Simulation summary

LAK predicts that a sheet of Sn2GeSe6 (P-31m) (3 layers) has an electron affinity of 5.3 eV.
DFT-PBE gives the (001) surface of PdF2 (Pa-3) (5.3 Å film) (remark: doubtful: the cells may differ in a second way, such as a distortion that only some of them made, so their differences needn't come from the stated change) an ionization energy of 6.6 eV.
DFT (LDA) gives the (110) surface of SnSeS (Imma) (10.8 Å film) a calculated band gap of 0.4 eV. Measurements on SnSeS (alloy, P-3m1) find a band gap of 1.59 eV (nanostructure, diffuse reflectance).
PW91 gives the (11$\bar{2}$0) face of ordered Cd$_{0.5}$Hg$_{0.5}$S (P3m1, trigonal) (8.3 Å thick film) an electron affinity of 4.5 eV.
RPBE predicts that YAlO3 (R-3c) has a volume of 11 Å³ per atom. Experiment gives YAlO3 (P63/mmc) a volume of 12.34 Å³/atom (diffraction).
PET-MAD-S 1.6+D3(BJ) (machine-learned potential) gives ordered Al$_{0.5}$Ga$_{0.5}$As (Cm, monoclinic) a formation energy of -0.5 eV per atom.
MACE-MPA-0 (machine-learned potential) predicts that the (111) face of intermetallic La$_3$Ga (Pm$\bar{3}$m, cubic) (11.4 Å thick film) has a surface energy of 0.7 J/m².
DFT-PBE gives the (0001) face of beta-Ge$_3$N$_4$ (P6$_3$/m, hexagonal) (7.7 Å thick film) an electron affinity of 5.3 eV.
DFT (LDA) gives CuGaS2 (Pmn21) a density of states within about 0.4 eV of the Fermi level of 0.059 states/eV per atom.
r2SCAN+rVV10 gives the (110) face of orthorhombic tridymite (SiO$_2$) (C222$_1$, orthorhombic) (13.1 Å thick film) an electron affinity of 4.5 eV. In the lab, SiO2 (phase not stated) shows an electron affinity of 0.9 eV.
RPBE predicts that HfZrO4 (I41/a) (remark: doubtful: it includes the strain energy of another functional's geometry) has a formation energy of -3.2 eV per atom.
PET-OMat-S (machine-learned potential) gives a neutral Mg monovacancy in orthorhombic MgSiN$_2$ (32-atom cell, chemical potentials of the pure elements) a formation energy of 5.9 eV.